crystal  space group  system  method  remark  result  measured
cubic SrZrO₃  -  -  r²SCAN+rVV10  -  theoretical bandgap energy 3.91 eV  -
Bi1 Th1  Fm-3m  -  linear response in PBEsol, with spin-orbit coupling  -  e-ph coupling parameter in the presence of spin-orbit interaction 0.42  -
C4 N8 Sr2 Zr1  Pmna  -  r2SCAN  -  volume 16.5 Å³ per atom  -
Au1 Rh1 Th1  P4/nmm  -  r2SCAN  -  theoretical density 14.01 g cm⁻³; decomposition energy ΔEd (compound minus competing phases) -14 meV/atom; energy of cohesion 5.80 eV atom⁻¹; electronic density of states at the Fermi level N(EF) 0.43 per eV per atom  -
α-Zn₃V₂O₈  -  -  r2SCAN  -  theoretical density 4.91 g cm⁻³; decomposition energy ΔEd (compound minus competing phases) 0 meV/atom; energy of cohesion 4.96 eV atom⁻¹  density 5000 kg/m³
Lu1 O3 Rh1  Pnma  -  r2SCAN  -  theoretical lowest direct bandgap 1.37 eV  band gap 2.2 eV
Cs1 Hf1 K1 O3  I4mm  -  HSE06  -  theoretical lowest direct bandgap 4.50 eV  -
Ge2 Li3 Mg1 Pd2  P3m1  -  r2SCAN  -  volume 16.3 Å³ per atom  -
B2 O4 Sr1  Pbcn  compare: structure  PBEsol  -  PBEsol equilibrium volume 12.18 Å³ per atom; PBEsol formation energy -2.765 eV atom⁻¹  volume 12.26 Å³/atom (293 K, diffraction)
F1 I1 Tl1  C2/m  -  HSE06  -  theoretical bandgap energy 3.09 eV  -
Ag2 Na4 Se3  Imm2  temperature: 300  PET-MAD, anharmonic (SCPH), at 300 K, on a structure that the potential relaxed and DFT didn't  -  volume at room temperature from SCPH with a machine-learned potential 26.81 Å³ per atom  -
Ag3CuBr4  P-43m  -  r2SCAN  -  r2SCAN electronic dielectric constant 4.53  -
Al1 O4 Ta1  P2/c  -  r2SCAN  -  electron effective mass 1.34 mₑ  -
WO2Cl2  Pmc21  -  an independent-particle absorption spectrum (r²SCAN+D4, shifted to HSE06's gap)  by direct transitions alone, 0.30 eV above the indirect gap  photon energy at α = 1 × 10⁴ cm⁻¹ 3.56 eV  -
Cs1 Ga1 I4  P4/n  -  r²SCAN+rVV10  -  theoretical bandgap energy 2.74 eV  -
Rh2CoGa  P4/mmm  -  r2SCAN  -  net magnetization 0.79 μB per atom  -
Cs1 Cu1 S2  Cmcm  -  HSE06  -  theoretical bandgap energy 1.46 eV  -
Li1 Sc3 Zn8  Pmmm  -  r²SCAN+rVV10, from the Fermi surface  -  ⟨ħω_p⟩ 4.04 eV  -
calcite-type InBO₃  -  -  a calculation of effective masses (r²SCAN on HSE06's structure, without spin-orbit coupling)  -  minimum eigenvalue of the hole effective-mass tensor 1.37 mₑ; maximum eigenvalue of the hole effective-mass tensor 4.02 mₑ; separation ΔE between the top valence band and the next lower band at the hole band edge 0.59 eV; minimum interband spacing to the next-higher band over near-edge electron states 3.38 eV; minimum energy spacing between the highest and second-highest valence bands near the band edge 0.18 eV  -
ordered SiI₀.₅Br₀.₅  P3m1  -  r²SCAN+rVV10  -  heat of formation -0.32 eV atom⁻¹  -
Rh1 Te2 Zr6  P-62m  -  r2SCAN  -  hyperbolic window width ΔE 0.06 eV; C*ab 4; lightness L* 79; a* (CIE 1976 L*a*b*) 0.00; yellowness (b*) 4; smallest eigenvalue of the plasma frequency tensor 1.82 eV  -
Cu4 Pd1 Y1  F-43m  -  PBEsol with the coupling to phonons  -  Sommerfeld coefficient 13.77 mJ/(mol K²)  -
B2 La1 N2 Th1  Amm2  -  PBEsol with the coupling to phonons  -  Sommerfeld coefficient 3.49 mJ/(mol K²)  -
Hg1 Mo2 Pb1 S4  P-3m1  -  r2SCAN  -  theoretical density 6.72 g cm⁻³; decomposition energy ΔEd (compound minus competing phases) 72 meV/atom; energy of cohesion 3.96 eV atom⁻¹; electronic density of states at the Fermi level N(EF) 0.15 per eV per atom  -